DFT (r2SCAN) gives Nb2GaSn3 in Fdd2 a volume of 21.8 Å³/atom.
GAM predicts that Hg4ZnSe4Te in Imm2 (+2% biaxial strain in the (001) plane) has a volume of 32.9 Å³/atom.
SevenNet-0 (machine-learned potential) predicts that Cs2Eu2AsSb in P4mm (remark: doubtful: it relaxed to a cell whose proportions differ from the given one's by over 8%) has a volume of 43.0 Å³/atom.
DFT (r2SCAN) gives Sn3Ge7 in I-4m2 a volume of 26.4 Å³/atom.
DFT (r2SCAN) predicts that Nb2AuAl3 in R-3m has a volume of 16.0 Å³/atom.
r2SCAN+rVV10 gives cubic LaCuO3 a volume of 11.3 Å³/atom. In the lab, LaCuO3 (P4/mmm) shows a volume of 11.59 Å³/atom (diffraction).
DFT (r2SCAN) gives Ga2AlN2P in Imm2 ((010) plane strained biaxially by +0.5%) a volume of 13.8 Å³/atom.
DFT (r2SCAN) predicts that Fe4CoNi15 in P4/mmm has a volume of 10.8 Å³/atom.
PET-OMat-S (machine-learned potential) gives CaMgPd2Si2 in P-3m1 a volume of 18.4 Å³/atom.
hybrid DFT (HSE06) predicts that Ga4Al3InAs6Sb2 in Cm has a volume of 25.0 Å³/atom.
DFT (r2SCAN) gives TlRhCrO6 in P312 (remark: doubtful) a volume of 11.6 Å³/atom.
PET-OMAD-S+D3(BJ) (machine-learned potential) predicts that C10H6Cl2N2S2 in P-1 (under 1 GPa) has a volume of 11.1 Å³/atom. Experiment gives C10H6Cl2N2S2 (P-1) at ambient pressure a volume of 12.72 Å³/atom (153 K, diffraction).
DFT (PBEsol) gives MoWPt4 in C2/m a volume of 14.9 Å³/atom.
DFT (PBEsol) gives ZnIn4P4Se in R3m (+2.4% biaxial strain in the (0001) plane) a volume of 25.7 Å³/atom.
DFT (PBEsol) gives Hf3TaAl2C2 in P-3m1 (P-3m1-ordered, unlike-pair fraction 0%) a volume of 15.8 Å³/atom.
DFT (PBEsol) predicts that BaSe2Mo2O11 in Cmc21 ((010) plane strained biaxially by +0.75%) has a volume of 15.4 Å³/atom.